When MgZn2Se3 in Imm2, orthorhombic is calculated with r2SCAN+D3(BJ)-ATM, the calculated band gap is 2.3 eV.

We ran r2SCAN+D3(BJ) on ordered Zr2PSe1.5S0.5 in Pm, monoclinic (-1.5% strain applied along the [100] axis) and found that its strain-induced change in total energy is 2.244 meV per atom and its uniaxial tensile stress (negative in compression) is -2.198 GPa.

We ran MACE-MPA-0 (machine-learned potential) on Ag2CdGeTe4 in I-42m, tetragonal and found that its average volume per atom is 34 Å³/atom.

We ran rVV10 on ZrAuCl6 in P-1, triclinic (-2% isotropic strain within the (010) plane) and found that its lowest q = 0 optical phonon frequency ν_opt (minus sign if imaginary) is 56.64 cm^-1.

We ran HSE06 on cesium hexafluoroosmate(V) in R-3, rhombohedral (remark: doubtful: two programs disagree under PBEsol) and found that its lattice constant a is 8.122 angstrom, its smallest first-neighbour distance of cesium is 3.198 angstrom and its distance from Cs to its farthest first-shell neighbor is 3.390 angstrom. In the lab, it shows a = 7.85 Å (powder XRD).

We ran HSE06 on K2AgPO4 in I-42m and found that its calculated band gap is 3.3 eV.

When Li2AlIrO4 in P2/m, monoclinic is calculated with r2SCAN, the average volume per atom is 9 Å³/atom.

We ran SevenNet-l3i5 (machine-learned potential) on CaCu in Cmcm, orthorhombic and found that its average volume per atom is 24 Å³/atom.